Simulation summary

Task: estimate the HSE06 hybrid DFT result for Mn6Sc2O9 (P-31m).
Answer: volume per atom 11.4 Å³ per atom

Q: What does r2SCAN meta-GGA give for Li4MoO5 (P-1)?
A: The volume per atom is 8.8 Å³ per atom.
Experimentally, it has a volume of 8.91 Å³/atom (diffraction).

Q: What does the study of a defect (r2SCAN+rVV10, against HSE06's band edges) give for interstitial H in wurtzite AlAs (P63mc)?
A: The energy of formation of the defect with the Fermi energy at the gap centre, in the growth limit that favours it is 1.82 eV.

Task: estimate the a fit to the RPA's screening (on r2SCAN's bands) result for Rb2TlPt3Ir3B7N7Te12 (P3).
Answer: inverse screening length 1.17 Å⁻¹

Task: estimate the QSGW with the vertex result for Ga2S3 (Cmc2_1).
Answer: E_g (QSGW with vertex corrections) 3.93 eV and minimum direct band gap from QSGW with vertex corrections 3.93 eV
In experiments on Ga2S3 (Cc), the band gap is 3.2 eV. In experiments on Ga2S3 (α), the optical gap is 3.42 eV (77 K).

Q: What does r2SCAN+rVV10 give for LiMo3Re3Te8 (P1)?
A: The bulk modulus K is 53 GPa.

Q: What does r2SCAN meta-GGA give for Ir2O3 (R-3c)?
A: The bulk modulus K is 266 GPa.

Q: What does RPBE give for the (111) surface of Fe22GaB6 (Fm-3m) (remark: on the Fe6Ga side of (111), next to Fe and Ga)?
A: The DFT-RPBE energy of side-by-side N2 dissociation products is -0.49 eV.

Task: estimate the r2SCAN meta-GGA result for Fe3RuOs4 (Amm2).
Answer: enthalpy of formation 0.11 eV per atom

Q: What does r2SCAN meta-GGA give for BaThSc2PtGeN (P4/nmm)?
A: The calculated density is 7.78 g/cm3, the cohesive energy of the solid is 5.62 eV per atom and the density of states at the Fermi energy is 0.392 per eV per atom.

Task: estimate the r2SCAN meta-GGA result for CaCu2O4 (Ccce).
Answer: bulk modulus K 75 GPa

Task: estimate the r2SCAN+rVV10 result for the (001) Sr2BeSb2 surface (Pmmn).
Answer: surface formation energy 0.60 J/m2

Task: estimate the HSE06 hybrid DFT result for karelianite (V2O3).
Answer: calculated minimum direct energy gap 2.15 eV and calculated density 4.95 g/cm3
When V2O3 (R-3c) is measured, the density is 4.95 g/cm³ (corundum type). When V2O3 (C2/c) is measured, the band gap is 0.6 eV (at an unstated temperature).

Task: estimate the r2SCAN meta-GGA result for the (013) surface of B5CN4 (Pmma).
Answer: WF 4.43 eV

Q: What does r2SCAN+rVV10 give for Cs3K(TeO3)2 (P-3m1)?
A: The volume per atom is 24.0 Å³ per atom.

Task: estimate the DFT (HSE06) result for SrFeO3 (Pm-3m) (start: HSE06).
Answer: HSE06 starting-point band gap for G0W0 0.26 eV

Task: estimate the r2SCAN meta-GGA result for Zr3GeO8 (I-42m).
Answer: electronic dielectric constant 4.79, lowest optical phonon frequency ω_opt(Γ) 134 cm^-1 and top of the phonon spectrum at Γ with the LO–TO correction applied 792 cm^-1

Q: What does r2SCAN meta-GGA give for Ni3Pt5 (Im-3m)?
A: The enthalpy of formation is -0.04 eV per atom.

Q: What does RPBE give for the (10-12) V7S8 surface (P3_121)?
A: The RPBE-calculated nitrogen adsorption energy ΔE_N* is -1.11 eV.

Q: What does r2SCAN meta-GGA give for ScZrAgGa (F-43m)?
A: The volume per atom is 19.5 Å³ per atom.

Q: What does r2SCAN+rVV10 give for Tb2Br3 (C2/m)?
A: The rigidity modulus is 18 GPa and the Young's modulus is 44 GPa.

Q: What does r2SCAN meta-GGA give for Cs2TeBr2F4 (P-1)?
A: The net magnetic moment μ is 0.00 μB per atom.

Q: What does GGA-PBEsol give for NdTaO4 (I222) (remark: 4f levels left out)?
A: The calculated minimum direct energy gap is 4.39 eV.

Q: What does r2SCAN meta-GGA give for Pd2PtAs (Pnma)?
A: The calculated density is 12.70 g/cm3, the ΔE vs. competing phases is 65 meV atom⁻¹, the cohesive energy of the solid is 4.45 eV per atom and the density of states at the Fermi energy is 0.47 per eV per atom.

Task: estimate the r2SCAN meta-GGA result for hydrogen at an interstitial site (H(i)) in Mg6Ta10C15 (Im-3m).
Answer: H binding energy (one added atom) 1.40 eV, volume change on inserting one H atom -1.0 Å3 and change in total cell magnetisation on addition of one hydrogen atom -0.97 μ_B

Q: What does r2SCAN meta-GGA give for the (101) PrCoSn2 surface (P2_1/m)?
A: The surface formation energy is 0.95 J/m2.

Task: estimate the r2SCAN meta-GGA result for the (001) Sr7ZnIr16O48 surface (Cm) (remark: may be polar).
Answer: surface formation energy 0.75 J/m2

Q: What does r2SCAN meta-GGA give for Sc4NbC4 (C2/m)?
A: The volume per atom is 13.8 Å³ per atom.

Task: estimate the r2SCAN meta-GGA result for the (010) CuNb29N50 surface (Amm2).
Answer: surface formation energy 0.81 J/m2

Task: estimate the HSE06 hybrid DFT result for TmLuO2(O2) (P2/m) (remark: 4f levels left out).
Answer: calculated electronic band gap 5.93 eV

Task: estimate the r2SCAN+rVV10 result for a neutral vacant zinc site (Va(Zn)) in ZnBeTe2 (I-42d) (at the Zn-rich extreme).
Answer: formation enthalpy 2.68 eV

Q: What does r2SCANh give for PbCu16Ga16Se16S15 (P2)?
A: The volume per atom is 20.4 Å³ per atom.